Crystal & Space group & Theory & Result & observed \\
\hline
orthorhombic calcium magnesium silicide & Pnma & r2SCAN & shear elastic modulus 44.2 GPa; E-modulus 104 GPa; transverse contraction ratio 0.18; mass per unit volume 2.24 g/cm^3; bulk modulus (K) 53.1 GPa; AU 0.15 & - \\
C7H17CoF3N5O6S & P21 & r²SCAN+rVV10 & principal EFG component Vzz at the Co site 3.25 ×10²¹ V/m²; cobalt electric field gradient (EFG) asymmetry parameter 0.66; Co NQCC (absolute value) 33.0 MHz; Co NQR frequency ν_NQR (highest line) 6.75 MHz; principal EFG component Vzz at the S site 2.73 ×10²¹ V/m²; sulfur electric field gradient (EFG) asymmetry parameter 0.40 & - \\
tetragonal Tl₂CrF₅ & P4/mmm & HSE06 & calculated minimum direct band gap 4.72 eV; calculated band gap including spin-orbit coupling 4.17 eV & - \\
tetragonal LiBiCu₂F₈ & I422 & r²SCAN+U & volume per atom 12.2 Å3/atom & - \\
CsK2HgBr5 & Immm & r²SCAN+rVV10 & ΔHf -1.50 eV/atom & - \\
monoclinic Co₂(TeO₃)Cl₂ & P2₁/m & r²SCAN+U+rVV10 shifted to the HSE06 gap & static refractive index n(0) 2.00; high-frequency dielectric constant 4.00; index of refraction n for 589 nm light 2.05; optical birefringence (λ → ∞) 0.131; refractive-index anisotropy at 589 nm 0.148; V-number 27 & - \\
hexagonal Ba₃TiIr₂O₉ & P6₃/mmc & r2SCAN & Ba 5d PDOS at EF (states/eV/Ba atom) 0.037; Ti 3d PDOS at EF (states/eV/Ti atom) 0.082; Ir 5d PDOS at EF (states/eV/Ir atom) 1.02; O 2p PDOS at EF (states/eV/O atom) 0.17 & - \\
hexagonal V₂Co₁₂P₇ & P-6 & r2SCAN & average QTAIM atomic volume of V 10.3 Å3; average QTAIM atomic volume of Co 9.9 Å3; average QTAIM atomic volume of P 13.2 Å3 & - \\
monoclinic Y₂AuZn & Pm & r2SCAN & width of the hyperbolic frequency range 0.00 eV; mean interband ε″ (800–2500 nm) 39 & - \\
monoclinic Cs₂Y₆N₂Te₇ & C2/m & r²SCAN+rVV10 & N NQCC (absolute value) 0.854 MHz; N NQR frequency ν_NQR (highest line) 0.819 MHz & - \\
EuLuF5 & C2/c & r2SCAN & hull distance 0.0 meV/atom; cohesive energy (E_coh) 5.84 eV/atom; mass per unit volume 7.57 g/cm^3 & - \\
triclinic TaTe₂Br₆ & P-1 & r²SCAN+rVV10 & volume per atom 32.5 Å3/atom & volume = 32.77 Å³/atom (diffraction) \\